How well do first-principles methods describe C10H12CdN10O12 (P-1)?

### Volume
| source | value | notes |
|---|---|---|
| r2SCAN+rVV10 | 9.39 Å³/atom | calculated |
| lab | 10.02 Å³/atom | 295 K, diffraction |